Simulation summary

## Si2CGe(100) slab [Pmn21, orthorhombic], 8.4 Å slab
DFT (PBE) results
mean distance to the nearest neighbour: 2.003 Å
distance between the film's outermost nuclei: 8.174 Å
shortest distance between two atoms: 1.788 Å

## Sc3InGa2N6 [P3m1, trigonal], sulfur-on-nitrogen substitution (SN) (site 5 of 6), 1-in-24 replacement
DFT (r2SCAN) results
lattice constant a: 3.172 Å
lattice constant c: 15.39 Å
mean distance from the doped site to its 6 nearest neighbours: 2.388 Å
change in volume per atom: 2.422 %

## rock-salt TiN [Fm-3m]
SevenNet-0 (machine-learned potential) results
volume: 9.6 Å³/atom
expt.: volume = 9.51 Å³/atom (diffraction)

## Ru3Pt5 [C2/m]
DFT (PBEsol) results
lattice constant a: 9.003 Å
lattice constant b: 2.717 Å
lattice constant c: 9.533 Å

## Al2AsP [P-4m2], neutral Al-on-As antisite, 32-atom cell, from the pure elements
PET-OMat-S (machine-learned potential) results
defect formation energy: 3.63 eV

## SrPd2Ge2 [I4/mmm], neutral Pd-on-Ge antisite, 25-atom cell, from the pure elements
LAK results
remark: doubtful: it includes the strain energy of another functional's geometry
defect formation energy: 0.21 eV

## BAlN2 [P3m1], (11-20) surface, 7.1 Å film
DFT (PBEsol) results
mean distance to the nearest neighbour: 1.593 Å
distance between the film's outermost nuclei: 6.006 Å
shortest distance between two atoms: 1.437 Å

## Ta2NbC2Si [I4mm, tetragonal], molybdenum-on-niobium substitution (MoNb), 1-in-5 replacement
DFT (PBE) results
lattice constant a: 3.086 Å
lattice constant c: 17.71 Å
mean distance from the doped site to its 5 nearest neighbours: 2.180 Å
change in volume per atom: -0.625 %

## theta-TaN [P-6m2]
DFT (PBEsol) results
lattice constant a: 2.926 Å
lattice constant c: 2.874 Å
expt.: a = 2.934, c = 2.883 Å (powder XRD refinement)

## ordered Ge2.5Si0.5N4 [F-43m, cubic]
DFT (PBEsol) results
elastic constant C44: 234.7 GPa

## CsRbSnCl6 [F-43m]
DFT (PBEsol) results
mean electron mass: 0.52 m_e

## InGaAlAs3 [Imm2, orthorhombic], neutral vacancy on the arsenic sublattice (VAs) (next to 2 Al and 2 In), 30-atom simulation cell, with respect to the elemental phases
DFT (PBE) results
defect formation energy: 2.82 eV

## face-centered cubic Au(111) slab, 11.7 Å slab
PBE+SOC results
theoretical band gap: 0.00 eV
expt.: bulk Au (Fm-3m): band gap = 0 eV (a metal, no gap)

## ZrPtSe3Te [P3m1, trigonal]
LAK results
density of states within about 0.4 eV of the Fermi level: 0.186 states/eV per atom

## Ba2TiZrO6 [P4/mmm, tetragonal]
DFT (PBEsol) results
remark: doubtful
hole mass (harmonic mean over directions): 1.233 m_e

## MgAu2Al [P63/mmc, hexagonal]
MACE-MPA-0 (machine-learned potential) results
lowest optical phonon at the zone centre (negative if imaginary): 36.43 cm⁻¹